PBE+D3(BJ) run on BaMg2Bi2 in P-3m1, +1.5% equibiaxial strain in (0001) finished: volume = 34.0 Å³ per atom; vs measured: unstrained BaMg2Bi2 (P-3m1): volume = 33.63 Å³/atom (diffraction)
r2SCAN+D3(BJ) run on LiBeAs in P4/nmm, +0.75% biaxial strain in the (110) plane (remark: doubtful: the cell isn't fully relaxed) finished: volume = 14.1 Å³ per atom; vs measured: unstrained LiBeAs (P4/nmm): volume = 14.57 Å³/atom (diffraction)